Simulation summary

HSE predicts that PbLi2GeS4 in I-42m has a calculated least direct gap of 3.15 eV. optB88-vdW predicts that Sr-åkermanite (MgSr2Si2O7) has a lattice constant a of 8.040 Å and a lattice constant c of 5.182 Å. Experimentally, it has a = 8.011, c = 5.164 Å (293 K, diffraction). HSE06+D3 gives szomolnokite (FeSO4·H2O) (remark: D3 may have made this false) an elastic constant C33 of 72.2 GPa, an elastic constant C44 of 26.7 GPa and an elastic constant C66 of 29.7 GPa. r2SCAN0 predicts that CuSiO3·H2O in R-3 has a bulk modulus of 105 GPa. HSEsol gives monoclinic Li2ZrO3 in C2/c a formation energy of -2.90 eV/atom. Experimentally, it has a formation enthalpy of -1777 kJ/mol, or -3.069 eV/atom (298.15 K, isoperibol solution calorimetry). BLYP predicts that B2 OsTi has a formation energy of -0.76 eV/atom. r2SCAN-L gives orthorhombic Zn2BaAs2 a lattice constant a of 10.071 Å, a lattice constant b of 4.267 Å and a lattice constant c of 10.911 Å. In experiments on it, a = 10.01, b = 4.246, c = 10.91 Å (diffraction, on the paper's own axes). vdW-DF3-opt2 gives orthorhombic BaI2 a formation energy of -1.87 eV/atom. Experiment gives BaI2 (Pnma) a formation enthalpy of -605 kJ/mol (PbCl2 type). LDA gives rhombohedral AlNdO3 (remark: of the electrons alone, at long wavelengths) a refractive index of 2.14 and a birefringence of 0.0289. rev-vdW-DF2 predicts that monazite EuPO4 has a spin moment of Eu of 6.08 μB. vdW-DF3-opt2 gives Cr3Ir in Pm-3n a spin moment of Cr of 0.76 μB. r2SCAN+D3 predicts that alpha-Sc has a longitudinal speed of sound of 6.00 km/s, a transverse speed of sound of 3.54 km/s and a Debye temperature of 401 K. Experimentally, it has a longitudinal speed of sound of 5.57 km/s (polycrystal, transducer transit time), a transverse speed of sound of 3.07 km/s (polycrystal, transducer transit time) and a Debye temperature of 359 K (low temperature). r2SCANh gives CaB6 in Pm-3m a formation energy of -0.48 eV/atom. Experimentally, it has a formation enthalpy of -28.6 kcal/mol, or -0.177 eV/atom (298 K). HSEsol gives aragonite-type SrCO3 a calculated band gap of 6.40 eV. PBE+D3 predicts that Mo has an elastic constant C33 of 496 GPa, an elastic constant C44 of 111 GPa and an elastic constant C66 of 111 GPa. In experiments on Mo (Im-3m), the C44 is 109 GPa (bcc, single crystal, 300 K). GGA-PBE gives inverse perovskite BaLiF3 an electronic permittivity of 2.59. r2SCAN+U, Reuss's bound at 300 K gives kagome-staircase V2Ni3O8 a bulk modulus of 137 GPa. In experiments on V2Ni3O8 (Cmce), the bulk modulus is 143 GPa (powder, high-pressure X-ray diffraction to 7.6 GPa). LAK predicts that olivine-type ZnTm2S4 (remark: 4f levels left out) has a calculated band gap of 3.07 eV. As measured, it has a band gap of 3.6 eV (olivine type). MS2 gives PrAlO3 in R-3c a lattice constant a of 5.334 Å and a lattice constant c of 12.937 Å. In experiments on it, a = 5.334, c = 12.97 Å. r2SCAN0, Reuss's bound, as under hydrostatic pressure predicts that Bi2PbS4 in Pnma (remark: it relaxed far from the starting structure) has a bulk modulus of 23 GPa. Experimentally, it has a bulk modulus of 43.9 GPa (galenobismutite, single crystal, single-crystal X-ray diffraction). r²SCAN gives antifluorite Li2Te in Fm-3m a volume of 23.1 Å³/atom. As measured, it has a volume of 22.93 Å³/atom (diffraction). vdW-DF2 gives chalcopyrite SnCdAs2 an isotropic shear modulus of 18.7 GPa, an isotropic Young's modulus of 48.0 GPa, an isotropic Poisson's ratio of 0.282, an elastic constant C11 of 53.1 GPa, an elastic constant C12 of 28.4 GPa and an elastic constant C13 of 28.8 GPa. Experimentally, it has a Young's modulus of 75.3 GPa. GGA-PBE predicts that NaInTe2O6 in Pbca has a volume of 15.8 Å³/atom. Measurements on NaInTe2O6 (Pbca) find a volume of 14.96 Å³/atom (298 K, diffraction). B3LYP gives CsLu7Se11 in Cmce a calculated least direct gap of 3.05 eV. B3LYP predicts that Bi4Ge3O12 in I-43d has a lattice constant a of 10.750 Å. In the lab, it shows a = 10.52 Å. r2SCAN+rVV10 gives rhombohedral Bi2Te3 in R-3m a cohesive energy of 2.79 eV per atom. Experimentally, it has a cohesive energy of 2.34 eV per atom (heats of formation). BLYP gives CoSb3 in Im-3 an elastic constant C33 of 148 GPa, an elastic constant C44 of 44.1 GPa and an elastic constant C66 of 44.1 GPa. PBE+D3 gives Cs2In2Te6O16 in P-1 a volume of 18.2 Å³/atom. When it is measured, the volume is 17.95 Å³/atom (298 K, diffraction). optB86b-vdW predicts that InGdBa2Te5 in Cmc21 has a lattice constant a of 4.565 Å, a lattice constant b of 20.199 Å and a lattice constant c of 14.099 Å. Experimentally, it has a = 4.501 Å (153 K, X-ray diffraction, on the paper's own axes). HSE gives Li2ZnGe in F-43m a calculated least direct gap of 1.25 eV. BEEF-vdW gives gaspéite (NiCO3) a volume of 9.4 Å³/atom. As measured, it has a volume of 9.05 Å³/atom (diffraction). r2SCANh gives CuHgSe2O6 in P21/c a lattice constant a of 7.551 Å, a lattice constant b of 10.460 Å, a lattice constant c of 7.487 Å and a cell angle β of 94.88 degrees.